{"formula": "trigonal TiMnTe₄", "sg": "P3̄m1", "case": "under +1.5% shear between [112̄0] and [0001]", "xc": "HSE03", "calculated band gap [eV]": 0.00}
{"formula": "Mn2Co3Al", "sg": "Cmmm", "case": "+0.75% biaxial strain in the (100) plane", "xc": "MACE-MPA-0 (machine-learned potential)", "remark": "without LO-TO splitting", "highest zone-center phonon frequency [cm-1]": 359}
{"formula": "tetragonal Ir₃Ga", "sg": "P4/mmm", "xc": "MN12-SX", "density of states within about 0.2 eV of the Fermi level [states/eV per atom]": 0.434, "mean Fermi velocity [10⁵ m/s]": 7.602}
{"formula": "tetragonal In₂AlP₂As", "sg": "I4̄m2", "case": "under 3 GPa pressure", "xc": "r2SCAN", "volume [Å³/atom]": 23.7}
{"formula": "cubic MgLu₂Ag", "sg": "Fm3̄m", "xc": "HSE06", "elastic constant C44 [GPa]": 43.29, "Poisson's ratio (Hill average)": 0.273, "longitudinal speed of sound in a polycrystal [km/s]": 3.440, "transverse speed of sound in a polycrystal [km/s]": 1.923, "elastic Debye temperature [K]": 219.8}
{"formula": "cubic LiMoOsAl", "sg": "F4̄3m", "case": "biaxial ε∥ = -2.4%, (001) plane", "xc": "HSE06", "density of states within about 0.2 eV of the Fermi level [states/eV per atom]": 0.052, "energy relative to the unstrained cell [meV/atom]": 14.35, "mean in-plane stress, positive in tension [GPa]": -7.094}
{"formula": "trigonal ordered In₀.₇₅Al₀.₂₅As", "sg": "P3m1", "case": "biaxial ε∥ = +1.5%, (0001) plane", "xc": "HSE06", "calculated smallest direct gap [eV]": 0.750, "energy relative to the unstrained cell [meV/atom]": 4.958, "mean in-plane stress, positive in tension [GPa]": 1.916}
{"formula": "rhombohedral Ga₄NP₂Sb", "sg": "R3m", "case": "in the Ga₄NP₂As lattice", "xc": "PBEsol", "remark": "without LO-TO splitting", "highest zone-center phonon frequency [cm-1]": 639}
{"formula": "trigonal In₅AlSb₄As₂", "sg": "P3m1", "xc": "HSE06", "formation energy [eV/atom]": -0.24}
{"formula": "rhombohedral indium monoselenide", "case": "-3% [11̄00] uniaxial strain, lateral dimensions fixed", "xc": "DD-RSH-CAM", "calculated band gap [eV]": 1.72, "measured": "unstrained InSe (γ, R3m): band gap 1.29 eV"}
{"formula": "tetragonal Zr₃AgZn₂", "sg": "P4/mmm", "xc": "PBEsol", "remark": "without LO-TO splitting", "highest zone-center phonon frequency [cm-1]": 193}
{"formula": "Hf2InC MAX phase", "sg": "P63/mmc", "case": "at 4 GPa", "xc": "PET-MAD-S 1.6 (machine-learned potential)", "volume [Å³/atom]": 16.9}
{"formula": "tetragonal ordered AlAs₀.₅Sb₀.₅", "sg": "P4̄m2", "case": "biaxial ε∥ = +2.4%, (001) plane", "xc": "r2SCAN", "lattice constant a [Å]": 4.293, "lattice constant c [Å]": 5.798, "density [g/cm³]": 3.895, "mean distance to the nearest neighbour [Å]": 2.560, "shortest distance from Sb to its first shell of neighbours [Å]": 2.655, "longest distance from Sb to its first shell of neighbours [Å]": 2.655}
{"formula": "MgTiZnGa", "sg": "Pmmm", "xc": "r2SCAN+D3(BJ)-ATM", "density of states within about 0.2 eV of the Fermi level [states/eV per atom]": 0.417, "mean Fermi velocity [10⁵ m/s]": 4.671}
{"formula": "tetragonal Mg₂Y₂CuAu₃", "sg": "I4mm", "xc": "PBEsol", "remark": "without LO-TO splitting", "highest zone-center phonon frequency [cm-1]": 243}
{"formula": "monoclinic AgPb₂Br₅", "sg": "C2/c", "case": "under 2 GPa pressure", "xc": "PBEsol", "volume [Å³/atom]": 26.9, "measured": "AgPb2Br5 (C2/c) at ambient pressure: volume 29.22 Å³/atom (diffraction)"}